Computed values

Task: estimate the r2SCAN result for VCo3 (space group Pm-3m) (+2.4% biaxial strain in the (001) plane).
Answer: density of states within about 0.2 eV of the Fermi level 0.726 states/eV per atom, mean Fermi velocity 2.880 10⁵ m/s, energy relative to the unstrained cell 15.79 meV/atom and mean in-plane stress, positive in tension 9.582 GPa

Task: estimate the r2SCAN result for BiOSbSe2 (space group Cmc2_1) (on the lattice of BiSbOS2).
Answer: mean distance to the nearest neighbour 2.439 Å and mean distance from the Se site to its first shell of neighbours 2.975 Å

Experiment gives Mn2O7P2 (C2/m) a volume of 11.45 Å³/atom (diffraction).
Q: What does PET-OMat-S (machine-learned potential) give for Mn2O7P2 (space group P2_1/c)?
A: The volume is 11.9 Å³ per atom.

Q: What does LDA give for CoCu4Ni3 (space group P-4m2)?
A: The density of states within about 0.2 eV of the Fermi level is 1.109 states/eV per atom, the spin polarisation near the Fermi level is -63.95 %, the shear modulus (Hill average) is 84.19 GPa, the Young's modulus (Hill average) is 224.1 GPa, the elastic constant C11 is 282.7 GPa and the elastic constant C12 is 186.7 GPa.

Task: estimate the PET-OMAD-S (machine-learned potential) result for CuS2Y (space group C2/m).
Answer: bulk modulus 71 GPa

Q: What does PBEsol give for Mg5O6V (space group C2/m)?
A: The elastic Debye temperature is 860.7 K.

Task: estimate the mTASK result for C6H4N2O (space group P2_1/c) (remark: doubtful).
Answer: hole mass (harmonic mean over directions) 4.306 m_e

As measured, O3W (P4/nmm) has a volume of 13.83 Å³/atom (diffraction).
Task: estimate the PBEsol result for O3W (space group P2_1/c).
Answer: volume 13.5 Å³ per atom

Q: What does r2SCAN give for InRu2Ti2 (space group P4/mbm)?
A: The density is 8.392 g/cm³, the mean distance to the nearest neighbour is 2.660 Å, the lattice constant a is 7.335 Å, the lattice constant c is 3.036 Å and the mean distance from the Ru site to its 11 nearest neighbours is 2.770 Å.

Q: What does optB88-vdW give for Cu4Ni (space group P4_2/m) (at 8 GPa)?
A: The density of states within about 0.4 eV of the Fermi level is 0.469 states/eV per atom.

Task: estimate the HSE06 result for Mo2W5 (space group R-3m).
Answer: bulk modulus 322 GPa

Q: What does r2SCAN give for AsF6RbTl2 (space group Fm-3m)?
A: The mean electron effective mass is 0.75 electron masses.

Q: What does PBE+U give for FeMo2O8Tl (space group P-3m1)?
A: The volume is 18.2 Å³ per atom.

Task: estimate the WC result for Cl4GaLi (space group I-4).
Answer: calculated smallest direct gap 4.578 eV

Q: What does MACE-MPA-0 (machine-learned potential) give for Cl6CsNaRbY (space group F-43m) (-1.6% biaxial strain in the (001) plane)?
A: The volume is 31.2 Å³ per atom.

Q: What does HSEsol+SOC give for Au4CaIn2Sn (space group R-3m) (remark: doubtful: it relaxed to a cell whose proportions differ from the given one's by over 8%)?
A: The calculated band gap is 0.00 eV.